Simulation summary

With HSE06, we obtain for Hf<sub>3</sub>Mo<sub>2</sub>Pd (010) in Cmmm (20.6 Å thick layer) a work function of 4.53 eV.
Calculations on V<sub>6</sub>IrGe in Pm-3 with PBEsol yield a density of states within about 0.4 eV of the Fermi level of 1.032 states/eV per atom.
With AM05, we obtain for Nb<sub>4</sub>VMn<sub>5</sub> (101) in P4/mmm (8.8 Å thick layer) a density of states within about 0.2 eV of the Fermi level of 0.953 states/eV per atom.
Calculations on CsHBr2 in I4/mcm with r2SCAN (remark: doubtful) yield a hole mass (harmonic mean over directions) of 1.298 m_e.
Calculations on a substitutional manganese impurity at the hafnium site in dihafnium sulfide in P6<sub>3</sub>/mmc (1-in-16 replacement) with r2SCAN yield a substitution energy of 0.94 eV.
With PET-OMat-S (machine-learned potential), we obtain for ordered YCdAl<sub>0.25</sub>Ga<sub>0.75</sub> in Imm2 a formation energy of -0.45 eV/atom.
With r2SCAN, we obtain for a substitutional molybdenum impurity at the tungsten site (6-fold site) in a sheet of WSTe (1-in-12 replacement) an electron affinity of 3.84 eV.
Calculations on the (100) surface of Sc2ZrAl5 in I4/mmm (10.2 Å film) with SevenNet-0 (machine-learned potential) yield a surface energy of 1.31 J/m2.
Calculations on Sc<sub>7</sub>BiTe<sub>2</sub>Se<sub>2</sub> in P1 (dopants far apart) with PBEsol yield a density of states within about 0.4 eV of the Fermi level of 0.902 states/eV per atom.
Calculations on a (101) film of TaAl<sub>6</sub> (t<sub>film</sub> ≈ 8 Å, surface ∥ parent {771}_cubic, outermost Al → In) with HSE06 yield a work function of 4.25 eV.
Calculations on neutral antisite zinc on the tin sublattice (site 1 of 3) in Ca<sub>2</sub>AgZn<sub>3</sub>Sn<sub>4</sub> in P-4m2 (30-atom supercell, elemental reference states) with PET-OMAD-S (machine-learned potential) yield a formation energy of 0.14 eV.
Calculations on TaTiCo<sub>6</sub> in Cmmm with PBEsol yield a volume of 11.5 Å³/atom.
With PBEsol, we obtain for ordered Li<sub>2</sub>S<sub>0.5</sub>Se<sub>0.5</sub> in P4/mmm (remark: doubtful) a Poisson's ratio (Hill average) of 0.198.
With SG4, we obtain for WIr<sub>5</sub>Al<sub>4</sub> in P4/mmm (remark: doubtful: it includes the strain energy of another functional's geometry) a formation energy of -0.78 eV/atom.
Calculations on Mo<sub>3</sub>Cu in Pm-3n with HSE06 yield a theoretical band gap of 0.00 eV.
With N12, we obtain for RbBrF2 in R-3m a hole mass (harmonic mean over directions) of 3.271 m_e.
With MACE-MPA-0 (machine-learned potential), we obtain for VWGeSi3 in P4mm a bulk modulus of 210 GPa.
With r2SCAN, we obtain for a substitutional rubidium impurity at the strontium site in double perovskite strontium aluminum niobate (1-in-8 replacement) a lattice constant a of 7.805 Å, a mean distance from the doped site to its 12 nearest neighbours of 2.825 Å and a change in volume per atom of 0.663 %.
Calculations on a substitutional titanium impurity at the bismuth site in bismuth metasilicate in Cmc2<sub>1</sub> (1-in-8 replacement) with SCAN0 yield a theoretical widest gap near the Fermi level of 3.538 eV, a theoretical gap between filled and empty levels of 3.538 eV, a net spin moment of the cell of 1 μB and a largest spin moment on one atom of 0.896 μB.
Calculations on ScSbSe<sub>3</sub> in R3m with PET-OMAD-S+D3(BJ) (machine-learned potential) yield a volume of 23.3 Å³/atom.
With PBEsol+DMFT, we obtain for a substitutional antimony impurity at the bismuth site in Sr<sub>2</sub>Ti<sub>2</sub>Bi<sub>2</sub>OF<sub>2</sub> in Fmmm (1-in-8 replacement) a largest lasting moment of a d shell in the paramagnet of 0.310 μB and a largest instantaneous moment of a d shell of 1.526 μB.
Calculations on a substitutional iodine impurity at the selenium site (site 3 of 5) in Ti<sub>3</sub>Se<sub>5</sub> in P-1 (1-in-20 replacement) with r2SCAN yield a density of states within about 0.4 eV of the Fermi level of 0.631 states/eV per atom.
With HISS, we obtain for Mn substituting for Cu in Cu2ZnSiS2Se2 in C2 (1 in 8) (remark: doubtful: the moment doesn't fit the electron count, so bands are partly filled on this k-mesh) a theoretical widest gap near the Fermi level of 2.357 eV, a theoretical gap between filled and empty levels of 0.000 eV, a net spin moment of the cell of 4.5 μB and a largest spin moment on one atom of 4.183 μB.
Calculations on Sn5S2Se8 in C2/m with rev-vdW-DF2 yield a theoretical band gap of 0.41 eV. When SnS0.4Se1.6 (alloy, P-3m1) is measured, the optical gap is 1.41 eV (300 K, piezoreflectance).